Q: What does r2SCAN+rVV10 give for SrMnSi (P4/nmm, tetragonal)?
A: The calculated energy band gap is 0.0 eV.

Task: estimate the HSE06 result for Ag2AuSbS4 (Pmn21, orthorhombic).
Answer: calculated energy band gap 1.5 eV

Q: What does HSE06 give for BaAl(BO3)F2 (barium aluminum borate difluoride) (P63/m, hexagonal)?
A: The calculated energy band gap is 8.3 eV.
In experiments on BaAl(BO3)F2 (P-62c), the optical gap is 7.52 eV (UV absorption edge).

Task: estimate the HSE06 result for C8H12Br2O (P-1, triclinic).
Answer: calculated energy band gap 5.9 eV

Task: estimate the HSE06 result for Hg2GeO4 (Fddd, orthorhombic).
Answer: calculated energy band gap 2.5 eV

Q: What does r2SCAN give for La5Pd2Ge (I4/mcm)?
A: The calculated energy band gap is 0.0 eV.

Task: estimate the HSE06 result for LaNbRh2Sb2 (Pmn21, orthorhombic).
Answer: calculated energy band gap 1.0 eV

Q: What does HSE06 give for YCoS3 (Pnma, orthorhombic)?
A: The calculated energy band gap is 1.0 eV.

Task: estimate the HSE06 result for Pr3ReO8 (P21/c, monoclinic) (remark: 4f levels left out).
Answer: calculated energy band gap 3.1 eV

Task: estimate the HSE06 result for Rb2LiGeBr5 (Cmc21).
Answer: calculated energy band gap 3.2 eV

Q: What does HSE06 give for senarmontite (diantimony trioxide)?
A: The calculated energy band gap is 4.1 eV.
As measured, Sb2O3 (Fd-3m) has a band gap of 4.2 eV (senarmontite).

Task: estimate the r2SCAN result for BaLa3Ir (C2/m, monoclinic).
Answer: calculated energy band gap 0.0 eV

Task: estimate the r2SCAN+rVV10 result for Ga2AsSe4 (P4/nnc).
Answer: calculated energy band gap 1.8 eV

Task: estimate the HSE06 result for Eu3Sc2O7 (Cmc21, orthorhombic).
Answer: calculated energy band gap 0.0 eV

Task: estimate the r2SCAN result for Ti6VIr5 (Immm, orthorhombic).
Answer: calculated energy band gap 0.0 eV

Q: What does HSE06 give for RbPd2Se3 (P-3m1, trigonal)?
A: The calculated energy band gap is 1.3 eV.

Q: What does r2SCAN+rVV10 give for C10H17Cl4N3V (P-1, triclinic)?
A: The calculated energy band gap is 1.9 eV.

Q: What does HSE06 give for CsRbZnBr4 (P21/m, monoclinic)?
A: The calculated energy band gap is 5.0 eV.

Task: estimate the HSE06 result for CuCoAs2O7 (P1, triclinic).
Answer: calculated energy band gap 2.7 eV

Q: What does r2SCAN+rVV10 give for Rb3Tl3AgCl8 (C2/m)?
A: The calculated energy band gap is 0.3 eV.

Q: What does HSE06 give for KBaNbS4 (Pnma, orthorhombic)?
A: The calculated energy band gap is 3.0 eV.

Q: What does HSE06 give for GdTa3O9 (P21/m, monoclinic)?
A: The calculated energy band gap is 4.9 eV.

Task: estimate the HSE06 result for Rb2KRhCl6 (P-3m1, trigonal).
Answer: calculated energy band gap 3.5 eV

Q: What does HSE06 give for Sr2Pt7O18 (P-1, triclinic)?
A: The calculated energy band gap is 0.6 eV.